First-principles data

ordered Cs0.5K0.5ZnP (space group P-3m1, no. 164) was studied in HSEsol, where its calculated direct band gap equals 1.394 eV.

In3Ga2AlP6 (space group Pmm2, no. 25) was studied in B3PW91, where its calculated E_gap equals 2.40 eV.

SnGe5C2 (space group Cmm2) (at 2 GPa) was studied in PBEsol (remark: doubtful: the cell's symmetry or starting geometry may have kept it from a lower structure), where its a equals 7.110 angstrom, its b equals 7.402 angstrom, its c equals 5.354 angstrom, its crystallographic density Dx equals 5.963 g/cc, its mean nearest-neighbour distance equals 2.167 angstrom and its shortest Ge nearest-neighbour distance equals 2.068 angstrom.

K2TiWN4 (space group I-4, no. 82) was studied in MACE-MPA-0 (machine-learned potential), where its VRH shear modulus G equals 19.13 GPa, its Hill Young's modulus EH equals 50.43 GPa, its elastic stiffness coefficient c11 equals 97.18 GPa, its elastic stiffness coefficient c12 equals 17.29 GPa, its elastic stiffness coefficient c13 equals 35.62 GPa and its elastic stiffness coefficient c33 equals 52.54 GPa.

TiSiC2 (space group R3m, no. 160) was studied in LAK, where its conduction-band effective mass equals 0.75 m0.

Within r2SCAN, HfZrB4 (space group Immm) (on the lattice of HfTaB4) is found to have a room-temperature resistivity of 4.0 μΩ-cm.

Within MACE-MPA-0 (machine-learned potential), V3In (space group Pm-3n) (remark: doubtful: the cell is unstable against strain in DFT) is found to have a polycrystalline longitudinal sound velocity of 5.143 km/s, a speed of sound (shear waves, polycrystal) of 2.089 km/s and an elastic Debye temperature θD of 283.9 K.

Nb2Pd (space group P4/nmm, no. 129) was studied in HSE06, where its mean atomic volume equals 16.9 Å³/atom.

Ti2AgH2 (space group I4/mmm, no. 139) was studied in r2SCAN, where its mean atomic volume equals 11.0 Å³/atom.

Within PET-OMAD-S (machine-learned potential), ordered Mg0.5Hg0.5Se (space group P-4m2, no. 115) is found to have an average κL at room temperature of 0.973 W/m-K, a lattice thermal conductivity κ⊥ (normal to c) at room temperature of 1.132 W/m-K, a κL along the c axis at room temperature of 0.656 W/m-K and an isotopically pure lattice thermal conductivity κ_pure at room temperature, averaged over x, y and z of 0.982 W/m-K.

wurtzite ZnSe (space group P63mc, no. 186) (-0.5% uniaxial strain parallel to [11-20]) was studied in Stillinger-Weber (force field), where its strain energy equals 0.132 meV per atom and its uniaxial stress σ (positive in tension) equals -0.316 GPa.

Within LDA, Cd3Zn3SeTe5 (space group P3m1, no. 156) (under 1.5 GPa pressure) is found to have a mean atomic volume of 27.9 Å³/atom.

HfSb2 (space group I4/mcm, no. 140) was studied in r2SCAN (remark: doubtful), where its phonon-limited in-plane resistivity ρab at room temperature equals 68.93 μΩ-cm, its c-axis resistivity due to electron-phonon scattering at room temperature equals 67.28 μΩ-cm, its electron-phonon coupling constant λ equals 0.151 and its conduction-electron mean free path at room temperature equals 15.08 nm.

Within r2SCAN, Ti2CSi (space group Imm2, no. 44) is found to have a formation enthalpy of -0.50 eV/atom.

SrZn4 (space group I4/mmm) was studied in PBEsol, where its lowest Γ-point phonon frequency excluding acoustic modes (imaginary reported as negative) equals 78.88 cm-1.

Within LDA, Zr3MnO (space group Pm-3m, no. 221) (-3% uniaxial strain parallel to [110]) is found to have a calculated E_gap of 0.00 eV.

Within LDA, YScS3 (space group C2/m) (remark: doubtful: it includes the strain energy of another functional's geometry) is found to have a formation enthalpy of -2.05 eV/atom.

Within r2SCAN, CaMg6Y (space group P-6m2, no. 187) is found to have a formation enthalpy of -0.07 eV/atom.

HfSi2S6 (space group P-31m, no. 162) was studied in r2SCAN+rVV10, where its conduction-band effective mass equals 0.54 m0.

Within r2SCAN+SOC, CuAu3Sb8 (space group C2/m, no. 12) is found to have a mean atomic volume of 25.5 Å³/atom.

Within MS1, Ni7Ge (space group Fm-3m, no. 225) (ε_biax = +2.4% in the (001) plane) is found to have an electronic DOS in a window of about ±0.2 eV centered on the Fermi energy of 0.817 states/eV per atom, a spin polarization near EF of -58.46 % and a largest single-site spin moment (m_max) of 0.938 Bohr magnetons.

PtPdCo2Ni2 (space group Imm2, no. 44) was studied in HSE06, where its magnetic moment equals 1.17 μB/atom.

TiS2 (space group P42/mnm) was studied in PET-OMAD-S (machine-learned potential), where its mean atomic volume equals 18.9 Å³/atom. Experimentally, TiS2 (C2/m) has a volume of 39.12 Å³/atom (diffraction).

Ta2W3C2N3 (space group P3m1, no. 156) was studied in r2SCAN, where its mean atomic volume equals 10.6 Å³/atom.